## CsRbSnI6 in F-43m
PBE0 results
calculated widest gap near the Fermi level: 2.092 eV
calculated gap between filled and empty levels: 1.396 eV

## α-Al2O3, Ga_Al, 1 out of 16
PBE0@PBE results
calculated widest gap near the Fermi level: 7.961 eV
calculated gap between filled and empty levels: 7.961 eV
experiment: undoped Al2O3 (hR10, R-3c): band gap = 8.7 eV (ceramic, >99% purity)

## rhombohedral HfNCl in #166, with +1.6% equibiaxial strain parallel to (0001) in the ordered crystal's frame
HSE06@PBE results
calculated widest gap near the Fermi level: 3.362 eV
calculated gap between filled and empty levels: 3.362 eV
experiment: unstrained HfNCl (β, R-3m): band gap = 3.5 eV (indirect, approximate)

## cubic KSF, K-site Rb, 1-in-8 replacement
HSE06@PBE results
calculated widest gap near the Fermi level: 9.861 eV
calculated gap between filled and empty levels: 9.861 eV
experiment: undoped K2SiF6 (Fm-3m): optical gap = 9.6 eV (powder, 7.3 K, exciton peak in synchrotron VUV luminescence excitation spectrum)

## cubic Cs3AlF6 in #225, H_F, 1 out of 24
PBE0@PBE results
calculated widest gap near the Fermi level: 6.658 eV
calculated gap between filled and empty levels: 6.658 eV

## α-NaAlO2, Va_Al (q = 0), +1.2% biaxial strain in the (0001) plane of the ordered structure, 28-atom supercell
DFT-PBEsol results
calculated widest gap near the Fermi level: 4.183 eV
calculated gap between filled and empty levels: 0.000 eV

## antifluorite Li2Se
DFT-PBE results
calculated widest gap near the Fermi level: 2.975 eV
calculated gap between filled and empty levels: 2.975 eV

## tetragonal RbLaAu4O8 in #82, Va_O (q = 0) (site 2 of 2), supercell of 28 atoms
DFT (LDA) results
calculated widest gap near the Fermi level: 0.898 eV
calculated gap between filled and empty levels: 0.898 eV

## In2GaP3 in P3m1, Zn substituting for Ga (site 1 of 2), 1 in 6
vdW-DF-cx results
calculated widest gap near the Fermi level: 0.616 eV
calculated gap between filled and empty levels: 0.000 eV

## Ni2GeO4 in I41/amd, Al substituting for Ge, 1 in 4
DFT-HSE06 results
calculated widest gap near the Fermi level: 3.114 eV
calculated gap between filled and empty levels: 0.000 eV
net spin moment of the cell: 15 μB
largest spin moment on one atom: 1.701 μB

## tetragonal K2NiO2 in #139, at a (001) biaxial strain of -1%
PBEsol+U results
calculated widest gap near the Fermi level: 2.132 eV
calculated gap between filled and empty levels: 2.132 eV

## ordered GeS1.5Se0.5, Te_S (site 2 of 3) in a sheet, 1 out of 18
DFT-HSE06 results
calculated widest gap near the Fermi level: 0.838 eV
calculated gap between filled and empty levels: 0.838 eV

## trigonal Hf4ZrTi3S16 in #164, Hf_i (q = 0), supercell of 24 atoms
r2SCAN+D3(BJ) results
calculated widest gap near the Fermi level: 0.226 eV
calculated gap between filled and empty levels: 0.000 eV

## orthorhombic Hf2SnSiO8 in #35, Va_O (q = 0) (site 2 of 4), supercell of 24 atoms
LAK results
calculated widest gap near the Fermi level: 3.198 eV
calculated gap between filled and empty levels: 3.198 eV

## galena (PbS) in #225, Va_Pb (q = 0), supercell of 32 atoms
DFT-PBE results
calculated widest gap near the Fermi level: 0.248 eV
calculated gap between filled and empty levels: 0.000 eV
experiment: undoped PbS (Fm-3m): band gap = 0.41 eV (direct)

## trigonal Hf3ZrS3Se5 in #156
DFT-HSE06 results
calculated widest gap near the Fermi level: 0.752 eV
calculated gap between filled and empty levels: 0.752 eV

## SiGe5N8 in Pm
r2SCAN+rVV10 results
calculated widest gap near the Fermi level: 3.082 eV
calculated gap between filled and empty levels: 3.082 eV

## orthorhombic HfSnS4 in #74, Cr_Sn, 1 out of 4
DFT-HSE06 results
remark: doubtful: the moment doesn't fit the electron count, so bands are partly filled on this k-mesh
calculated widest gap near the Fermi level: 0.641 eV
calculated gap between filled and empty levels: 0.000 eV
net spin moment of the cell: 2.5 μB
largest spin moment on one atom: 2.974 μB

## monoclinic ordered SnS1.75Se0.25 in #6, Sb_Sn (site 4 of 4), 1 out of 8
r2SCAN+D3(BJ) results
remark: doubtful: the moment doesn't fit the electron count, so bands are partly filled on this k-mesh
calculated widest gap near the Fermi level: 0.234 eV
calculated gap between filled and empty levels: 0.000 eV

## tetragonal B2AsSb in #115, Sn_As, 1 out of 8
revTPSS results
remark: doubtful: the k-points may have missed a band edge, or a crossing of bands
calculated widest gap near the Fermi level: 0.733 eV
calculated gap between filled and empty levels: 0.000 eV

## tetragonal ordered Sn0.5Ge0.5Se2 in #82
PBE0 results
calculated widest gap near the Fermi level: 2.800 eV
calculated gap between filled and empty levels: 2.800 eV

## WMoSSe3 in P3m1, neutral S-on-Se antisite (site 3 of 3), 24-atom cell
r2SCAN+rVV10 results
calculated widest gap near the Fermi level: 0.790 eV
calculated gap between filled and empty levels: 0.790 eV

## rock salt RbI in #225, Va_I (q = 0), supercell of 32 atoms
DFT-HSE06 results
calculated widest gap near the Fermi level: 3.755 eV
calculated gap between filled and empty levels: 0.323 eV
net spin moment of the cell: 1 μB
largest spin moment on one atom: 0.007 μB
experiment: undoped RbI (Fm-3m): optical gap = 5.7 eV (lowest absorption peak)

## orthorhombic ordered In0.75Ga0.25P in #38, Va_P (q = 0) (next to 1 Ga and 3 In), supercell of 32 atoms
DFT-PBE results
calculated widest gap near the Fermi level: 0.684 eV
calculated gap between filled and empty levels: 0.000 eV
experiment: In0.75Ga0.25P (P63mc): band gap = 1.6 eV (nanostructure, 10 K, photoluminescence assigned to band-to-band emission)

## Sc2SeTe2, Va_Te (q = 0) (6-fold site) in a sheet, supercell of 35 atoms
HSE03 results
calculated widest gap near the Fermi level: 0.889 eV
calculated gap between filled and empty levels: 0.659 eV

## monoclinic ordered Ga0.2Al0.8P in #8
DFT-PBEsol results
calculated widest gap near the Fermi level: 1.395 eV
calculated gap between filled and empty levels: 1.395 eV

## HfSSe in P3m1, neutral Se-on-S antisite, 27-atom cell
PBE+D3(BJ) results
calculated widest gap near the Fermi level: 0.492 eV
calculated gap between filled and empty levels: 0.492 eV

## rhombohedral CsCrS2 in #166
DFT-r2SCAN results
calculated widest gap near the Fermi level: 1.744 eV
calculated gap between filled and empty levels: 1.744 eV

## monoclinic ordered Si0.5Ge0.5 in #8, -1% biaxial strain in the (10-10) plane ({211} of the parent cubic lattice)
DFT-r2SCAN results
remark: doubtful
calculated widest gap near the Fermi level: 0.637 eV
calculated gap between filled and empty levels: 0.637 eV
experiment: Si0.5Ge0.5 (alloy, amorphous): optical gap = 1.43 eV (film, hydrogenated a-Si,Ge:H, about 50 at.% Ge, magnetron sputtered, Tauc plot)

## hexagonal Mg2Ti3O8 in #186
DFT-PBEsol results
calculated widest gap near the Fermi level: 2.801 eV
calculated gap between filled and empty levels: 2.801 eV

## orthorhombic CsCaCl3 in #65, Y_Ca, with 25% yttrium and -1.5% equibiaxial strain parallel to (110) in the ordered crystal's frame
PBE0+D3(BJ) results
calculated widest gap near the Fermi level: 5.769 eV
calculated gap between filled and empty levels: 1.352 eV
net spin moment of the cell: 1 μB
largest spin moment on one atom: 0.422 μB

## SiS2-type BeBr2, Va_Br (q = 0), supercell of 30 atoms
DFT-r2SCAN results
remark: doubtful
calculated widest gap near the Fermi level: 2.235 eV